## rhombohedral Al<sub>2</sub>B<sub>2</sub>GaN<sub>5</sub> (R3m, rhombohedral), -3.6% strain along the [0001] axis, no transverse cell relaxation
DFT (PBE) results
calculated direct band gap: 3.911 eV

## hexagonal MoN<sub>2</sub>Nb (P-6m2, hexagonal), +1% isotropic strain within the (0001) plane
DFT (PBE) results
DOS within ~0.2 eV of E<sub>F</sub>: 0.479 states/eV per atom
average Fermi velocity: 3.755 10⁵ m/s
strain energy per atom: 4.202 meV atom⁻¹
mean in-plane stress σ<sub>∥</sub> (positive = tensile): 6.318 GPa

## orthorhombic NaO (sodium peroxide) (Immm, orthorhombic), -3.6% isotropic strain within the (010) plane
PET-MAD-S 1.6+D3(BJ) (machine-learned potential) results
volume: 11.9 Å3/atom
measured: unstrained NaO (P-62m): volume = 12.48 Å³/atom (diffraction)

## tetragonal Co<sub>2</sub>Si<sub>2</sub>Zr (I4/mmm, tetragonal)
DFT (r2SCAN) results
DOS within ~0.2 eV of E<sub>F</sub>: 0.431 states/eV per atom

## Sr2HfTiO6 (P4/mmm), +1.2% uniaxial strain along [001]
MACE-MPA-0+D3(BJ) (machine-learned potential) results
strain energy per atom: 1.712 meV atom⁻¹
longitudinal stress in uniaxial tension (+) or compression (−): 3.458 GPa

## Sr2TiMnO6 (P4/mmm), +2% uniaxial strain along [100]
DFT (PBE) results
remark: not the ground state
calculated bandgap energy: 0.00 eV

## theta-dinickel silicide, at 10 GPa
DFT (r2SCAN) results
unit-cell parameter a: 3.826 Å
lattice constant c: 4.844 Å
mass density: 7.866 g cm⁻³
mean nearest-neighbour (NN) spacing: 2.280 Å
mean bond length between the Si site and its 11 nearest neighbours: 2.417 Å
measured: Ni2Si (NiAs type, P63/mmc) at ambient pressure: a = 3.797, c = 4.898 Å (high-temperature phase, above 1214 C); Ni2Si (θ, hexagonal, P63/mmc) at ambient pressure: density = 7.88 g/cm³ (X-ray)

## hexagonal C<sub>2</sub>Cu<sub>3</sub>Pr (P6/mmm, hexagonal)
DFT (LDA) results
calculated bandgap energy: 0.00 eV

## trigonal CCrNNb (P3m1, trigonal), lattice parameters set to NbMoCN values
DFT (PBEsol) results
remark: doubtful
mean nearest-neighbour (NN) spacing: 2.149 Å
mean bond length between the Cr site and its 6 nearest neighbours: 2.133 Å

## rhombohedral InGaZnO<sub>4</sub> (IGZO) (R3m, rhombohedral), -2.4% isotropic strain within the (0001) plane
DFT (PBEsol) results
lowest zone-centre optic mode frequency (negative when imaginary): 84.31 cm⁻¹

## orthorhombic ordered In<sub>0.5</sub>Ga<sub>0.5</sub>P<sub>0.5</sub>As<sub>0.5</sub> (Pmm2, orthorhombic)
DFT (PBE) results
G<sub>H</sub>: 34.67 GPa
isotropic Young's modulus in the Voigt–Reuss–Hill (VRH) scheme: 86.97 GPa

## rhombohedral Al<sub>2</sub>C<sub>3</sub>Nb<sub>5</sub> (R-3m, rhombohedral)
DFT (r2SCAN) results
calculated bandgap energy: 0.00 eV

## trigonal Ge<sub>2</sub>Te<sub>5</sub>Y<sub>2</sub> (P-3m1, trigonal)
DFT (LDA) results
remark: without LO-TO splitting
highest optical phonon frequency at Γ: 197 cm⁻¹

## rhombohedral ordered Ge<sub>0.7</sub>Si<sub>0.3</sub> (R3m, rhombohedral), +4.5% strain along the [0001] axis, no transverse cell relaxation
GFN1-xTB (tight binding) results
strain energy per atom: 17.85 meV atom⁻¹
longitudinal stress in uniaxial tension (+) or compression (−): 5.019 GPa

## trigonal Ba<sub>3</sub>SSi (P3m1, trigonal), at 2 GPa
DFT (PBEsol) results
remark: doubtful
lattice constant c: 7.966 Å

## trigonal Al<sub>6</sub>Cu<sub>2</sub>Ru (P-3m1, trigonal)
DFT (PBEsol) results
DOS within ~0.2 eV of E<sub>F</sub>: 0.384 states/eV per atom

## monoclinic rubidium tantalate, uniaxially strained by +2.4% along [010]
PET-OMAD-S (machine-learned potential) results
volume: 16.7 Å3/atom
measured: unstrained RbTaO3 (C2/m): volume = 16.53 Å³/atom (diffraction)

## orthorhombic ordered PtGe<sub>0.5</sub>Si<sub>0.5</sub> (Pmn2<sub>1</sub>, orthorhombic), -1% isotropic strain within the (010) plane
SevenNet-l3i5 (machine-learned potential) results
strain energy per atom: 1.127 meV atom⁻¹
mean in-plane stress σ<sub>∥</sub> (positive = tensile): -1.045 GPa

## zinc-blende cadmium sulphide, -1% isotropic strain within the (110) plane
PET-OMAD-S (machine-learned potential) results
strain energy per atom: 1.259 meV atom⁻¹
mean in-plane stress σ<sub>∥</sub> (positive = tensile): -0.825 GPa

## tetragonal ordered MnCd<sub>0.5</sub>Zn<sub>0.5</sub> (P4/mmm, tetragonal)
RPBE results
DOS within ~0.2 eV of E<sub>F</sub>: 0.819 states/eV per atom
average Fermi velocity: 3.287 10⁵ m/s
spin polarisation near the Fermi level: -60.66 %
highest spin moment of any atom: 3.288 μ_B

## PbSrTi2O6 (Fm-3m)
mBJ results
calculated direct band gap: 2.731 eV

## cubic Cd<sub>2</sub>LiPd (Fm-3m, cubic), at 5 GPa
PET-MAD-S 1.6 (machine-learned potential) results
K<sub>0</sub>: 100 GPa

## orthorhombic N<sub>2</sub>TaV (Imm2, orthorhombic), uniaxially strained by -3% along [010]
PET-OMAD-S (machine-learned potential) results
volume: 9.4 Å3/atom

## Ti2Sn (P63/mmc)
DFT (PBE) results
mass density: 6.457 g cm⁻³
mean nearest-neighbour (NN) spacing: 2.769 Å
unit-cell parameter a: 4.752 Å
lattice constant c: 5.641 Å
mean bond length between the Sn site and its 11 nearest neighbours: 2.943 Å
measured: a = 4.653, c = 5.7 Å (diffraction)